Simulation summary

Task: estimate the AM05 result for AlGa$_5$N$_6$ [P31m].
Answer: computed largest energy gap near the Fermi level 2.143 eV and computed energy gap between occupied and unoccupied states 2.143 eV

Q: What does PBE give for Pb4SnSe3Te2 [R3m]?
A: The formation energy is -0.47 eV per atom.

Task: estimate the HSE06@PBE result for the (11$\bar{2}$0) face of 4H-zinc sulfide [P6$_3$mc] (thickness t = 9.5 Å).
Answer: VBM depth below vacuum 6.94 eV
Measurements on ZnS (phase not stated) find an ionisation energy of 7.6 eV.

Task: estimate the PBE+D3(BJ) result for WSSe [P$\bar{3}$m1].
Answer: computed minimum direct band gap 1.716 eV
Experimentally, WSSe (alloy, P63/mmc) has an optical gap of 1.77 eV (1 layer, micro-photoluminescence peak).

Q: What does HSEsol give for Ge$_3$Si$_3$N$_8$ [P$\bar{6}$]?
A: The computed largest energy gap near the Fermi level is 4.780 eV and the computed energy gap between occupied and unoccupied states is 4.780 eV.

Task: estimate the revPBE result for neutral interstitial H in alumotantite (aluminum tantalate) (48-atom supercell, referenced to the pure elements) (remark: doubtful: it includes the strain energy of another functional's geometry).
Answer: formation energy 1.51 eV

Task: estimate the LDA result for an isolated sheet of GeCrTe$_3$ [R$\bar{3}$] (2 layers thick).
Answer: electron affinity χ 4.85 eV

Task: estimate the PBEsol result for the (11$\bar{2}$0) face of V$_2$CAs MAX phase (thickness t = 6.1 Å).
Answer: specific surface energy 2.56 J m-2

Task: estimate the optB88-vdW result for substitutional As on the S site in a sheet of PtSSe (12.5% As doping).
Answer: density of electronic states g(E) within roughly 0.4 eV on either side of the Fermi level 0.321 states/eV per atom

Task: estimate the r²SCAN result for a neutral Te vacancy (site 1 of 7) in Mo$_3$WSeTe$_7$ [P3m1] (simulation box of 36 atoms).
Answer: net spin magnetization integrated over the cell 2 μ_B and highest spin moment of any atom 0.618 μ_B

Task: estimate the rev-vdW-DF2 result for MoO2Cl2 [Pmc21].
Answer: formation energy -1.62 eV per atom
In experiments on MoO2Cl2 (phase not stated), the formation enthalpy is -717.1 kJ/mol (298 K).

Q: What does r²SCAN give for N substituting for O (4-fold site) in Sr2NiMoO6 [I4/m] (8.33% N)?
A: The net spin magnetization integrated over the cell is 3.001 μ_B and the highest spin moment of any atom is 1.609 μ_B.